Computed values

CuGePS (R3m), +2.25% shear strain between [1-100] and [11-20] by PET-OMAD-S (machine-learned potential) (remark: without LO-TO splitting) -> highest phonon wavenumber at q = 0 (without LO–TO splitting) 398 1/cm
D022 VPd₃, +2% biaxial strain in the (001) plane, other dimensions held by GGA-PBEsol (remark: without LO-TO splitting) -> highest phonon wavenumber at q = 0 (without LO–TO splitting) 205 1/cm
H4NF (P63mc), at 12 GPa by GGA-PBEsol (remark: without LO-TO splitting) -> highest phonon wavenumber at q = 0 (without LO–TO splitting) 3249 1/cm [experimental value: H4NF (P63mc) at ambient pressure: highest zone-centre phonon 2876 cm⁻¹ (powder, Raman spectroscopy)]
TiCuAl₆ (P4/mmm, no. 123) by GGA-PBEsol (remark: without LO-TO splitting) -> highest phonon wavenumber at q = 0 (without LO–TO splitting) 339 1/cm
HfZrN₂O (I4mm, no. 107) by BEEF-vdW (remark: without LO-TO splitting) -> highest phonon wavenumber at q = 0 (without LO–TO splitting) 752 1/cm
Zr₃TaC₂N₂ (R-3m, no. 166), +3% biaxial strain in the (0001) plane, other dimensions held by PET-OMat-S (machine-learned potential) (remark: without LO-TO splitting) -> highest phonon wavenumber at q = 0 (without LO–TO splitting) 590 1/cm
Ba₂LaRuO₆ (P-1, no. 2) by HSE06 hybrid DFT (remark: not the ground state; without LO-TO splitting) -> highest phonon wavenumber at q = 0 (without LO–TO splitting) 759 1/cm
AlRh2Si (P4/mmm) by GGA-PBEsol (remark: without LO-TO splitting) -> highest phonon wavenumber at q = 0 (without LO–TO splitting) 403 1/cm
Ga₂NP (P3m1, no. 156), on the lattice of Ga2NAs by r2SCAN meta-GGA (remark: without LO-TO splitting) -> highest phonon wavenumber at q = 0 (without LO–TO splitting) 600 1/cm
PbSnS3 (C2/m), on the lattice of BaSnS3 by GGA-PBEsol (remark: without LO-TO splitting) -> highest phonon wavenumber at q = 0 (without LO–TO splitting) 342 1/cm
VF5 (Cc), at 1.5 GPa by MACE-MPA-0+D3(BJ) (machine-learned potential) (remark: without LO-TO splitting) -> highest phonon wavenumber at q = 0 (without LO–TO splitting) 790 1/cm
wurtzite BeS by r2SCAN meta-GGA (remark: without LO-TO splitting) -> highest phonon wavenumber at q = 0 (without LO–TO splitting) 606 1/cm
Sc₂Te₃ (Immm, no. 71) by GGA-PBEsol (remark: without LO-TO splitting) -> highest phonon wavenumber at q = 0 (without LO–TO splitting) 236 1/cm
Sr₂Fe₃O₅ (Cmmm, no. 65) by GGA-PBEsol (remark: doubtful; without LO-TO splitting) -> highest phonon wavenumber at q = 0 (without LO–TO splitting) 565 1/cm
Zn₄SSe₂Te (P-4m2, no. 115) by PET-MAD-S 1.6 (machine-learned potential) (remark: without LO-TO splitting) -> highest phonon wavenumber at q = 0 (without LO–TO splitting) 283 1/cm
CuAl₂AsS₂ (I-4m2, no. 119), on the lattice of CuAl2AsSe2 by PET-OMat-S (machine-learned potential) (remark: without LO-TO splitting) -> highest phonon wavenumber at q = 0 (without LO–TO splitting) 387 1/cm